{"compound": "monoclinic S4 Sn1 Ti1", "space_group": "P2/m", "method": "PBE+D3(BJ)", "unit cell dimension a [Å]": 5.572, "b [Å]": 3.521, "c lattice constant [Å]": 6.238, "theoretical density [g/cc]": 4.001, "average nearest-neighbor distance [Å]": 2.467, "interaxial angle β in the conventional cell [deg]": 91.22}
{"compound": "tetragonal gadolinium oxyselenide", "space_group": "I4/mmm", "method": "GGA-PBEsol", "V/N [Å3/atom]": 17.7, "observed": "Gd2O2Se (P-3m1): volume = 17.81 Å³/atom (diffraction)"}
{"compound": "triclinic La8 O4 S7 Se1", "space_group": "P1", "method": "PBE+D3(BJ)", "remark": "doubtful: it includes the strain energy of another functional's geometry", "enthalpy of mixing ΔH_mix from the P21/c end members La2OSe2 and La2OS2 [meV/atom]": 5.226}
{"compound": "gamma-gallium monoselenide", "space_group": "R3m", "system": "ultrathin sheet, thickness of 3 layers", "method": "rev-vdW-DF2", "remark": "doubtful", "ionization energy [eV]": 5.44, "observed": "GaSe (P-6m2): ionisation energy = 5.4 eV (ultraviolet photoemission in ultrahigh vacuum)"}
{"compound": "trigonal ordered Ge0.5SiSn0.5C", "space_group": "P3m1", "system": "neutral Ge antisite on the Si site (next to 4 C), supercell size: 24 atoms", "method": "GGA-PBE", "DOS near EF (about ±0.4 eV) [states/eV per atom]": 0.114}
{"compound": "tetragonal ordered Ga0.6Al0.4Sb", "space_group": "I-4m2", "system": "(100) surface plane, 8.8-Å-thick slab", "method": "PBE+D3(BJ)", "remark": "doubtful: it includes the strain energy of another functional's geometry", "surface energy σ [J/m2]": 0.72}
{"compound": "rhombohedral ordered Ge0.75Si0.25", "space_group": "R3m", "system": "Sb incorporated on the Ge sublattice (next to 4 Ge), sublattice concentration 1/21", "method": "r²SCAN", "calculated largest eigenvalue gap in the neighborhood of the Fermi level [eV]": 0.534, "calculated energy gap between occupied and unoccupied states [eV]": 0.000}
{"compound": "tetragonal Ag1 Al2 Cu2 Ni1", "space_group": "P4mm", "system": "Au incorporated on the Ni sublattice, sublattice concentration 1/4", "method": "WC", "DOS near EF (about ±0.4 eV) [states/eV per atom]": 0.292}
{"compound": "MgO", "space_group": "Fm-3m", "system": "(001) surface, 8.5 Å film", "method": "GGA-PBE", "average nearest-neighbor distance [Å]": 2.117, "slab thickness between the outermost nuclei [Å]": 6.434, "closest atom–atom distance [Å]": 2.108}
{"compound": "orthorhombic titanium monosilicide", "space_group": "Cmmm", "system": "(100) surface plane, 9.1-Å-thick slab", "method": "GGA-PBE", "surface energy σ [J/m2]": 1.60}
{"compound": "monoclinic Co5 Ru1", "space_group": "P2/m", "method": "GGA-PBE", "calculated bandgap [eV]": 0.00}
{"compound": "monoclinic Cl2 Se16 Sn9", "space_group": "C2/m", "system": "intermediate defect pair", "method": "MACE-MPA-0+D3(BJ) (machine-learned potential)", "pair association energy (negative favors association) [eV]": 0.064}
{"compound": "pyrite-type magnesium ditelluride", "space_group": "Pa-3", "method": "GGA-PBEsol", "formation energy from the elements [eV per atom]": -0.57}
{"compound": "Na2LiSbO4", "space_group": "P-6m2", "method": "GGA-PBEsol", "lowest ω_opt(Γ) (< 0 if imaginary) [cm^-1]": 100.1}
{"compound": "LiBeAs", "space_group": "P4/nmm", "system": "neutral As vacancy, 48-atom cell, from the pure elements", "method": "LDA", "remark": "doubtful: it includes the strain energy of another functional's geometry", "ΔEf [eV]": 3.59}
{"compound": "triclinic potassium orthotungstate", "space_group": "P-1", "system": "Ta incorporated on the W sublattice, sublattice concentration 1/4", "method": "r²SCAN", "net spin magnetic moment per cell [μ_B]": 1, "maximum site-projected spin moment [μ_B]": 0.551}
{"compound": "alpha-Si3N4", "space_group": "P31c", "system": "Ge substituting for N (site 2 of 4), 1 in 16", "method": "GGA-PBE", "remark": "doubtful", "substitutional energy [eV]": 6.48}
{"compound": "LaPd2Sb2", "space_group": "P4/nmm", "method": "PET-OMAD-S (machine-learned potential)", "remark": "doubtful: it relaxed to a cell whose proportions differ from the given one's by over 8%", "V/N [Å3/atom]": 22.3}
{"compound": "PbFCl-type lanthanum oxide chloride", "method": "GGA-PBE", "unit cell dimension a [Å]": 4.129, "c lattice constant [Å]": 6.986, "observed": "a = 4.119, c = 6.883 Å (298 K)"}
{"compound": "tetragonal ordered Ta2Se0.5S0.5", "space_group": "P4mm", "system": "ultrathin sheet, 1-layer", "method": "PBE+D3(BJ)", "remark": "doubtful", "workfunction [eV]": 3.61}
{"compound": "monoclinic lead sulphite", "space_group": "P2_1/m", "method": "r2SCAN+rVV10", "remark": "doubtful: it includes the strain energy of another functional's geometry", "formation energy from the elements [eV per atom]": -1.51, "observed": "PbSO3 (phase not stated): formation enthalpy = -669.9 kJ/mol (298 K)"}
{"compound": "fluorite-type cobalt disilicide", "system": "neutral Si antisite on the Co site, supercell size: 24 atoms", "method": "GGA-PBE", "DOS near EF (about ±0.4 eV) [states/eV per atom]": 0.264}
{"compound": "monoclinic Al1 N4 Sc2 Y1", "space_group": "P2/m", "system": "neutral Y antisite on the Sc site (site 1 of 2), 32-site supercell, all Δμ = 0 relative to the elemental phases", "method": "GGA-PBEsol", "remark": "doubtful: the cell's symmetry or starting geometry may have kept it from a lower structure", "ΔEf [eV]": 1.30}
{"compound": "trigonal copper monoiodide", "space_group": "P3m1", "system": "ultrathin sheet, thickness of 2 layers", "method": "r²SCAN", "hole conductivity effective mass (directional harmonic mean) [m0]": 0.581}